Within a learned potential, on a structure that the potential relaxed and DFT didn't, Li4GeO4 [I-4] is found to have a MLIP-relaxed volume (no DFT relaxation) of 11.98 A^3/atom, a MLIP formation energy (MLIP-relaxed structure, no DFT relaxation) of -2.201 eV/atom and a MLP-predicted formation energy with respect to competing phases for a structure relaxed by the MLP only, without DFT of 82 meV per atom. When Li4GeO4 (Cmcm) is measured, the volume is 9.60 Å³/atom (diffraction).
Within DFT-PBE, Ti4ZrN5 [R-3m] is found to have a D_calc of 5.81 g/cm^3, a decomposition energy ΔE_d (compound minus competing phases) of 33 meV per atom, a cohesion energy of 7.06 eV/atom and a Fermi-level density of states of 0.43 per eV per atom.
Be2Os2V3 [Cmm2] was studied in DFT-r2SCAN, where its formation energy equals -0.24 eV/atom.
PbO3H3 [P3] was studied in r2SCAN+rVV10, where its net spin moment equals 0.00 μB/atom.